Crystal, Symmetry, Case, expt., Functional, Remark, Result
KAsO₂, "R3̄m, no. 166", -, -, PBE, -, lowest optical phonon at the zone centre (negative if imaginary) -218.4 cm⁻¹
BaCaRuO₄, "I4mm, no. 107", -, -, LDA, doubtful: it includes the strain energy of another functional's geometry, formation energy -2.4 eV per atom
AgAlTe2, R3m, on the lattice of AgGaTe2, -, r2SCAN, -, density of states within about 0.2 eV of the Fermi level 0.341 states/eV per atom; mean Fermi velocity 6.523 10⁵ m/s
ordered Sn₀.₅Ge₀.₅Te, -, 2D slab, -, r2SCAN, doubtful, ionization potential 4.5 eV
Hf₂VNbSi₄, "Pmmm, no. 47", -, -, rev-vdW-DF2, -, density of states within about 0.2 eV of the Fermi level 0.552 states/eV per atom
MgCd₂ZnS₄, "Pm, no. 6", under biaxial strain of +2.4% in the (001) plane, -, r2SCAN+D4, -, "hole mass (harmonic mean over directions) 0.539 m_e; energy relative to the unstrained cell 7.685 meV/atom; mean in-plane stress, positive in tension 2.235 GPa"
Zr₅TiN₆, "Pmmm, no. 47", -, -, PET-OMat-S (machine-learned potential), without LO-TO splitting, highest zone-center phonon frequency 536 cm⁻¹
ordered Si₀.₅Ge₀.₂₅Sn₀.₂₅, "P3m1, no. 156", -, -, r2SCAN, without LO-TO splitting, highest zone-center phonon frequency 388 cm⁻¹
ordered Ta₅Ge₂.₅Si₀.₅, "Fmm2, no. 42", under biaxial strain of +1.2% in the (001) plane, -, MACE-MPA-0 (machine-learned potential), -, "energy relative to the unstrained cell 5.870 meV/atom; mean in-plane stress, positive in tension 4.665 GPa"
beta-quartz GeO₂, "P6₂22, no. 180", 6 GPa, GeO2 (P42/mnm) at ambient pressure: volume 9.21 Å³/atom (diffraction), PBE, -, volume 16 Å³ per atom
Pb₂ZrSnO₆, "Cm, no. 8", -, -, LDA, doubtful: it includes the strain energy of another functional's geometry, energy relative to the P4mm structure -9.11 meV/atom
W2MoGeSi5, Cm, "+3% uniaxial strain along [001], other dimensions held", -, PBE, -, "density of states within about 0.2 eV of the Fermi level 0.128 states/eV per atom; energy relative to the unstrained cell 14.10 meV/atom; uniaxial stress, positive in tension 10.61 GPa"
CdZn₆O₇, "Imm2, no. 44", under biaxial strain of +0.8% in the (010) plane, -, MACE-MPA-0 (machine-learned potential), -, volume 13 Å³ per atom
Ga₆AlP₇, "R3m, no. 160", -, -, PET-OMat-S+D3(BJ) (machine-learned potential), -, volume 20 Å³ per atom
Ba₂FeNbO₆, "P4/mmm, no. 123", +3.6% strain applied along the [001] axis, -, r2SCAN, not the ground state, calculated band gap 0.0 eV
wurtzite MgTe, P63mc, -, volume 32.42 Å³/atom (diffraction), LDA, -, volume 33 Å³ per atom